Calculated properties

formula; symmetry; system; method; result; experimental value
Sc4SiPS2; Cccm; -; DFT (r2SCAN); density of states within about 0.4 eV of the Fermi level 0.238 states/eV per atom; -
La2FeRhGe4; Amm2; +0.75% biaxial strain in the (010) plane; DFT (PBEsol); volume 19.6 Å³ per atom; -
Pb5SrTe6; C2/m, No. 12; (001)-plane biaxial strain: -3%; revPBE0; theoretical smallest direct gap 2.043 eV; -
BiCr2Te6; P-31m, No. 162; -; hybrid DFT (HSE06); largest spin moment on one atom 3.158 μB; -
Co3PtNi4; P4/mmm; -; DFT (r2SCAN); net magnetic moment 1.09 μB per atom; -
Ni2Mg; Pnma, No. 62; -; MACE-MPA-0 (machine-learned potential); volume 12.8 Å³ per atom; Ni2Mg (P63/mmc): volume = 13.29 Å³/atom (diffraction)
FeRuBi2O6; P4/mmm, No. 123; under 10 GPa pressure; hybrid DFT (HSE06); largest spin moment on one atom 4.144 μB; -
α-CF4; -; under 1.5 GPa pressure; HSE06+BSE; "binding energy of the lowest direct exciton 3.383 eV; energy of the lowest bright exciton 9.836 eV; refractive index at 589 nm with excitons 1.371"; -